First-principles data

Experiment gives unstrained NaBr (rock-salt, Fm-3m) a band gap of 7.5 eV (approximate). We ran GW (G0W0 from PBE) on B1 NaBr (-3.6% biaxial strain in the (001) plane, other dimensions held) and found that its theoretical band gap is 6.96 eV.
When SrAl₂SnO₆ (space group P3̄m1, trigonal) is calculated with DFT (LDA), the theoretical band gap is 1.09 eV.
Measurements on MoTe2 (1T', P21/m) find an optical gap of 0.06 eV (monolayer, mechanically exfoliated, approximate, FTIR absorption). We ran DFT-HSE06 on β-MoTe₂ and found that its theoretical band gap is 0.00 eV.
When Cu (Fm-3m) at ambient pressure is measured, the band gap is 0 eV (a metal, no gap). When fcc Cu (at 2.5 GPa) is calculated with DFT (LDA), the theoretical band gap is 0.00 eV.
When ordered Sn₀.₅Ge₀.₅O₂ (space group Cmmm, orthorhombic) (+0.8% uniaxial strain along [100]) is calculated with SCAN, the theoretical band gap is 1.10 eV.
Experiment gives unstrained SiSe2 (phase not stated) a band gap of 2.4 eV. When SiSe₂ (space group Ibam, orthorhombic) (-0.75% biaxial strain in the (100) plane) is calculated with DFT (LDA), the theoretical band gap is 1.28 eV.
When ordered Zr₀.₂₅Hf₀.₇₅O₂ (space group P2/m, monoclinic) is calculated with DFT-PBE, the theoretical band gap is 3.75 eV.
When In₂AlGaO₆ (space group R3, rhombohedral) (-2% biaxial strain in the (0001) plane) is calculated with HSE06@PBE, the theoretical band gap is 3.97 eV.
When hexagonal ReB₂ (at 3 GPa) is calculated with DFT-r2SCAN, the theoretical band gap is 0.00 eV.
When VNbO₅ (space group Pm, monoclinic) (+1.6% biaxial strain in the (001) plane) is calculated with GW (G0W0 from PBEsol), the theoretical band gap is 2.13 eV.
When Sn₃PbSe₂Te₂ (space group I4/mmm, tetragonal) (+1.5% biaxial strain in the (001) plane) is calculated with DFT (LDA), the theoretical band gap is 0.00 eV.
When Cs₂Se₃ (space group Cmc2₁, orthorhombic) is calculated with HSE06@PBE, the theoretical band gap is 1.47 eV.
When SnCdO₂ (space group P4mm, tetragonal) is calculated with HSE06@PBE, the theoretical band gap is 1.12 eV.
We ran DFT-PBEsol on Ti₂NbCo₄Al₅ (space group Pm, monoclinic) (-1.5% biaxial strain in the (100) plane) and found that its theoretical band gap is 0.00 eV.
Measurements on SnSSe (alloy, P-3m1) find a band gap of 1.59 eV (nanostructure, diffuse reflectance). When Janus SnSSe (space group P3m1) (-1.5% biaxial strain in the (0001) plane) is calculated with GW (G0W0 from LDA), the theoretical band gap is 1.05 eV.
When Ge₅Si₉ (space group R3m, rhombohedral) (-1.5% uniaxial strain along [0001]) is calculated with revTPSS, the theoretical band gap is 0.42 eV.
When ordered Hf₀.₂Zr₀.₈O₂ (space group R3̄m, rhombohedral) is calculated with HSEsol, the theoretical band gap is 4.96 eV.
When SnSi3Ge4 (space group P-43m) (-2.25% biaxial strain in the (111) plane) is calculated with GFN1-xTB (tight binding), the theoretical band gap is 0.00 eV.
When ordered PbS₀.₇₅Se₀.₂₅ (space group R3̄m, rhombohedral) (-3% biaxial strain in the (0001) plane) is calculated with DFT-HSE06 (remark: doubtful: so small a gap may close between the k-points), the theoretical band gap is 0.07 eV.
We ran DFT-r2SCAN on YLuAl₂O₆ (space group P3̄m1, trigonal) (-1.6% biaxial strain in the (0001) plane) and found that its theoretical band gap is 4.41 eV.
Experimentally, unstrained Si3N4 (P31c) has an optical gap of 5.6 eV (powder, diffuse reflectance edge). When alpha-Si₃N₄ (-0.5% uniaxial strain along [11-20]) is calculated with DFT-PBE, the theoretical band gap is 4.80 eV.
We ran DFT-PBEsol on Hg11Ga4P4Cl16 (space group C2/m) (+2% uniaxial strain along [001]) and found that its theoretical band gap is 2.24 eV.
We ran HSE06@PBE on In3Ga4AlSe8 (space group P3m1) (-1% uniaxial strain along [1-100]) and found that its theoretical band gap is 1.38 eV.
We ran DFT-PBEsol on Co₃SeSn₂Te (space group R3m, rhombohedral) (-1.5% biaxial strain in the (10-10) plane) and found that its theoretical band gap is 0.00 eV.
We ran GW (G0W0 from PBE) on AlBN₂ (space group P6̄m2, hexagonal) (at 1.5 GPa) and found that its theoretical band gap is 3.41 eV.
When La₃ScAg₄ (space group Im3̄m, cubic) is calculated with DFT-PBE, the theoretical band gap is 0.00 eV.
Experimentally, ZrO2 (phase not stated) has a band gap of 5.8 eV (gate oxide). We ran GLLB-SC on ZrO₂ (space group Pca2₁, orthorhombic) (-1.2% uniaxial strain along [100]) and found that its theoretical band gap is 6.97 eV.
When YAlO₃ (space group R3̄c, rhombohedral) (on the lattice of YCrO3) is calculated with PBE+U, the theoretical band gap is 4.64 eV.
We ran HSE06@PBE on MgGe₂ZrO₅ (space group P3m1, trigonal) (+1.5% biaxial strain in the (0001) plane) and found that its theoretical band gap is 2.33 eV.
When BiRuO3 (space group R3c) is calculated with r2SCAN+rVV10, the theoretical band gap is 0.00 eV.
When Co₂C (space group Pnnm, orthorhombic) (+4.5% shear strain between [001] and [010]) is calculated with DFT-r2SCAN, the theoretical band gap is 0.00 eV.
When BaZr0.5Sn0.5O3 (alloy, Pm-3m) is measured, the band gap is 4.2 eV (UV-vis diffuse reflectance at room temperature). When Ba2ZrSnO6 (space group P4/mmm) is calculated with WC, the theoretical band gap is 2.28 eV.